Calculated properties

[r2SCAN0] GdTaO4 (P2/c), +2% biaxial (001) strain at constant perpendicular cell length: magnetization M = 1.17 μ_B/atom [expt.: unstrained GdTaO4 (C2/c): saturation moment per atom = 1.147 μB (powder, saturating magnetisation at 2 K and 9 T)]
[vdW-DF] V2MnRu3 (P4/mmm) (remark: not the ground state): magnetization M = 0.72 μ_B/atom